| compound | space group | system | theory | IP [eV] | measured |
|---|---|---|---|---|---|
| α-tin selenide | - | 2D slab, 2 layers | WC | 4.4 | SnSe (orthorhombic (GeS-type, Pnma)): ionisation energy = 4.92 eV ((100) face, XPS secondary cut-off) |
| 2H-SiC | P63mc | (10-10) surface, 13.3 Å film, hydrogen-capped | PBE | 4.9 | - |